Formula	Space group	System	Theory	Remark	Theoretical band-gap energy [eV]	observed
rutile SnO2	-	-	HSEsol	-	2.76	band gap = 3.54 eV (rutile, 298 K, direct)
MnO	C2/m	-	DFT (PBE)	-	0.00	MnO (Fm-3m): band gap = 4.13 eV (powder, UV-vis spectroscopy)
nickeline (NiAs)	-	at a pressure of 2.5 GPa	AM05	-	0.00	NiAs (niccolite, P63/mmc) at ambient pressure: band gap = 0 eV (metallic, no gap)
LaZrAl8	C2/m, no. 12	-	DFT (PBEsol)	-	0.00	-
AgInSn2	P-6m2, no. 187	-3% uniaxial deformation along [11-20], cell otherwise fixed	DFT-LDA	-	0.00	-
ZnCd2Hg3S3Te3	Cm	-0.5% biaxial strain in the (001) plane	PBE0	-	0.79	-
PbMnI4	R-3m	+0.5% biaxial strain in the (0001) plane	PBE+D3(BJ)	-	1.35	-
In2Al2S5O	C2	-	r2SCAN meta-GGA	-	1.22	-
Ti3TaAl8	Imm2, no. 44	(010) plane strained biaxially by -2%	DFT (PBEsol)	-	0.00	-
Na2SrSiS4	P-421m, no. 113	-	HSE06@PBE	-	3.86	Na2SrSiS4 (trigonal): band gap = 3.87 eV
ordered W0.5Mo0.5S0.75Te1.25	Pm, no. 6	-3.6% biaxial strain in (001), no Poisson relaxation	PBE0@PBE	-	1.21	-
α-CsCl	-	at a pressure of 0.5 GPa	WC	-	5.22	CsCl (Pm-3m) at ambient pressure: band gap = 8.3 eV
Cu2InAlO4	P-31m	-	HSE06 hybrid DFT	-	2.29	-
SrI2	Pnma, no. 62	+1.5% uniaxial deformation along [100], cell otherwise fixed	DFT (PBEsol)	-	3.54	-
ordered W0.75Mo0.25O3	I4mm, no. 107	at a pressure of 2 GPa	DFT (PBEsol)	-	0.34	-
LiLaO2	P4/mmm	-	GW (G0W0 from PBE)	-	1.79	-
scheelite-type AgReO4	-	-	r2SCAN meta-GGA	-	2.22	-
VFe2Al	Fm-3m	-4.5% uniaxial strain along [001], other dimensions held	DFT-LDA	-	0.00	-
LiIn	Fd-3m, no. 227	-	LAK	-	0.00	-
cubic PdSe2	-	(111) plane strained biaxially by +1.6%	rVV10	-	0.00	unstrained PdSe2 (layered pentagonal, Pbca): band gap = 0.5 eV (optical transmission and reflection)
L11 NiCu	-	-3.6% biaxial strain in (0001), no Poisson relaxation	DFT-LDA	-	0.00	-
K4SnS4	P-43m, no. 215	-	PBE0@PBE	-	3.53	-
ZrSn3S4Se4	P3m1	+2.4% biaxial strain in the (0001) plane, other dimensions held	LAK	-	0.85	-
Ag2InSn	P3m1, no. 156	-	optB88-vdW	-	0.00	-
ordered In0.5Ga0.5Se	-	two-dimensional (2D) nanosheet, in the InGaS2 lattice	HSE06@PBE	-	2.55	-
L12 Pt3Sn	Pm-3m, no. 221	at a pressure of 4 GPa	DFT-LDA	-	0.00	-
BaPbZr2O6	Amm2, no. 38	-	HSE06@PBE	doubtful: the step to a band edge, which was taken from another method's bands, may not hold here	4.71	-
ordered Mg0.5Zn0.5Se	P3m1, no. 156	(0001) plane strained biaxially by +1.6%	GW (G0W0 from PBE)	-	2.75	-
ordered InP0.5Sb0.5	R3m, no. 160	+1.6% biaxial strain in (11-20), no Poisson relaxation	DFT (PBEsol)	-	0.00	-
ordered CuInS1.5Se0.5	C2, no. 5	-1.5% biaxial strain in (001), no Poisson relaxation	PBE+D3	doubtful: the gap is so narrow that the bands may be crossed or inverted	0.08	CuInS1.5Se0.5 (alloy, I-42d): band gap = 1.33 eV (film, 295 K, optical transmission)
ordered W0.5Mo0.5Si2	P2, no. 3	(001) plane strained biaxially by -1.6%	DFT (PBEsol)	-	0.00	-
CSi7	R3	-	r2SCAN meta-GGA	-	0.00	-